As measured, Bi1.5In0.5Se3 (alloy, R-3m) has a band gap of 0.6 eV (film, optical). According to G0W0 with spin-orbit coupling, rhombohedral Bi₃InSe₆ in No. 160 has a computed band gap of 0.44 eV. At the DD-RSH-CAM with spin-orbit coupling level, rhombohedral ZnIn₂SnO₆ in No. 146 shows a computed band gap of 4.09 eV. At the HSE06 level, rhombohedral NaBiSe₂ in No. 166 shows a computed band gap of 1.70 eV. When Bi2GeTe4 (R-3m) is measured, the band gap is 0.19 eV (trigonal). According to HSE06+D3, rhombohedral Bi₂GeTe₄ in No. 166 has a computed band gap of 0.77 eV.